Simulation summary

LuY2Ni3Sb3 (P3m1) / PET-OMat-S+D3(BJ) (machine-learned potential) / GH 70.12 GPa / Young's modulus E in the Hill approximation 172.5 GPa / elastic stiffness coefficient c11 198.1 GPa / elastic stiffness coefficient c12 57.80 GPa / elastic stiffness coefficient c13 65.68 GPa / elastic stiffness coefficient c33 183.4 GPa
Hf4CN3 (R-3m), phosphorus atom occupying a nitrogen lattice site (site 1 of 2), 1 in 12 / DFT (PBEsol) / ΔE_sub 3.37 eV
ordered In0.2Ga0.4Al0.4Sb (R3m), (11-20)-oriented surface, 6.6 Å film / r2SCAN meta-GGA / calculated smallest direct gap 0.568 eV
Zr2CN (P4/mmm), (110)-oriented surface, 13.8 Å film / DFT-LDA / E_vac − EF 3.33 eV
B2SbAs (P-4m2) / PET-OMAD-S (machine-learned potential) / average volume per atom 15.6 Å3/atom
CaC2-I (I4/mmm) / LAK / calculated energy gap 1.85 eV
Al3B5N8 (Cm) / r2SCAN meta-GGA / lattice constant a 9.677 angstrom / lattice constant b 5.512 angstrom / lattice parameter c 4.827 angstrom / ρ_calc 3.401 g/cc / nearest-neighbor distance averaged over all atoms 1.639 angstrom / conventional unit cell angle β 110.5 deg
1T-HfSe2 (P-3m1) / HSE06 hybrid DFT / calculated energy gap 0.89 eV; vs measured: band gap 1.13 eV (CdI2 type, indirect, optical absorption)
InGaP2 (P3m1) / revPBE (remark: doubtful: it includes the strain energy of another functional's geometry) / E_f -0.30 eV atom⁻¹
CuSnO2 (P4mm) / DFT-LDA / average volume per atom 13.6 Å3/atom
CrB2, (11-20) surface slab, about 7 Å thick, with Mo for the outermost Cr / DFT (PBEsol) / nearest-neighbor distance averaged over all atoms 1.863 angstrom / separation of the outermost nuclei along the surface normal 6.157 angstrom / first-neighbor distance from a substitutional site to the film's host atoms 2.201 angstrom
PbCdSSe (R3m) / PET-MAD-S 1.6 (machine-learned potential) / elastic stiffness coefficient c44 7.60 GPa
rutile GeO2 (P42/mnm), (001)-oriented surface, 5.8 Å film / PBE+D3 (remark: doubtful: it includes the strain energy of another functional's geometry) / surface energy per unit area 1.24 J/m²
Ga2SeS (R3m), sheet, 1 layer / PBE+D3 / calculated smallest direct gap 2.290 eV
ordered Zr0.5Ti0.5O2 (I-4m2) / DFT (PBEsol) / average volume per atom 12.7 Å3/atom
LiInO2 (R-3m), (11-20)-oriented surface, 4.8 Å film / DFT (PBEsol) / nearest-neighbor distance averaged over all atoms 2.009 angstrom / geometric slab thickness excluding atomic radii 3.061 angstrom / shortest interatomic distance 1.926 angstrom
anti-CdCl2-type Y2C, (11-20)-oriented surface, 5.4 Å film / DFT (PBE) / E_vac − EF 2.92 eV; vs measured: Y2C (R-3m): work function 2.9 eV (polycrystal, photoelectron spectroscopy)
monoclinic ZrO2, (010)-oriented surface, 7.8 Å film / DFT (PBE) / ionisation energy 3.63 eV
MgHfP2 (R-3m), selenium atom occupying a phosphorus lattice site, 1 in 14 / DFT (PBE) (remark: doubtful: it includes the strain energy of another functional's geometry) / ΔE_sub -0.75 eV
ordered Cd0.125Zn0.875S (P3m1), lithium atom occupying a cadmium lattice site, 1 in 4 / r2SCAN meta-GGA / lattice constant a 3.825 angstrom / lattice parameter c 25.30 angstrom / mean dopant-site bond length (CN = 4) 2.360 angstrom / per-atom volume change ΔV/V0 -1.027 %
rock-salt CdS (Fm-3m), neutral missing sulfur atom, 32-atom cell, S-rich / r²SCAN+D3(BJ) (remark: doubtful: it includes the strain energy of another functional's geometry) / formation energy E_f 3.33 eV
BaSeS (Cc) / DFT (PBE) / shortest interatomic distance 2.292 angstrom
Ga2AlPAs2 (Imm2), (010)-oriented surface, 17.8 Å film / PBEsol+D3 / conduction band minimum below the vacuum level 4.35 eV
GaAs / HSE06@PBE / calculated smallest direct gap 0.866 eV; vs measured: band gap 1.42 eV (zincblende, 300 K, spectroscopic ellipsometry)